DFT results

According to optB88-vdW, Au$_{4}$In$_{7}$Bi [Amm2] has a density of states within about 0.4 eV of the Fermi level of 0.356 states/eV per atom. At the PBE+D3 level, Ge$_{3}$SiO$_{8}$ [R-3] (+1.6% uniaxial strain along [1-100], other dimensions held) shows a hole mass (harmonic mean over directions) of 0.729 m_e. At the DFT (PBE) level, HgCdC$_{2}$O$_{6}$ [R-3] (+1.5% biaxial strain in the (0001) plane) shows a lattice constant a of 5.143 Å, a lattice constant c of 16.51 Å, a density of 5.705 g/cm³, a mean distance to the nearest neighbour of 1.519 Å, a shortest distance from Hg to its first shell of neighbours of 2.436 Å and a longest distance from Hg to its first shell of neighbours of 2.436 Å. According to DFT (PBEsol), BeSiCO [Amm2] has a formation energy of -1.00 eV/atom. At the r²SCAN+rVV10 level, PbSbS$_{2}$Br [C2/m] shows a volume of 28.2 Å³/atom. At the DFT (PBE) level, DyTbNi$_{2}$Sb$_{2}$ [P6$_{3}$/mmc] shows a formation energy of -0.82 eV/atom. According to DFT (PBEsol), Li2FeCoO4 [C2/m] has a bulk modulus of 130 GPa. When SnTiO3 (R-3) is measured, the band gap is 1.82 eV (powder, diffuse reflectance). At the DFT-LDA level, cubic SnTiO3 [Pm-3m] shows a computed band gap of 0.90 eV. In the lab, unstrained SiO2 (P42/mnm) shows an optical gap of 8.75 eV (single crystal, 290 K, optical absorption threshold). According to DFT (PBEsol), α-quartz SiO$_{2}$ (+1.2% biaxial strain in the (0001) plane) has a computed smallest direct gap of 5.952 eV. According to DFT (PBE), fluorite-type LuH2 [Fm-3m] has a lowest optical phonon at the zone centre (negative if imaginary) of 952.2 cm⁻¹. According to DFT (PBEsol), beta-Si$_{3}$N$_{4}$ (started as P63/m) has an energy relative to the P31c structure of -0.40 meV/atom. At the GFN1-xTB (tight binding) level, Ge$_{5}$Si$_{9}$ [Cm] (+2.4% shear strain between [001] and [010]) shows an energy relative to the unstrained cell of 1.994 meV/atom and a shear stress of 1.160 GPa. According to DFT (PBE), Al$_{3}$As$_{2}$Sb [P3m1] has a volume of 25.7 Å³/atom. At the PET-OMat-S (machine-learned potential) level, FeCo$_{6}$ [R-3m] (+1.5% biaxial strain in the (0001) plane, other dimensions held) shows an energy relative to the unstrained cell of 6.623 meV/atom and a mean in-plane stress, positive in tension of 6.229 GPa. At the TPSS level, PtPdNi$_{2}$Ge$_{4}$ [Pm] (-2% biaxial strain in the (001) plane) (remark: doubtful: the average over energy may be far from the value at the Fermi level itself, and can even change the other way) shows a density of states within about 0.2 eV of the Fermi level of 0.328 states/eV per atom. According to PET-OMat-S (machine-learned potential), HfW$_{2}$ZrSi$_{4}$ [Pm] (remark: without LO-TO splitting) has a highest zone-center phonon frequency of 440 cm-1.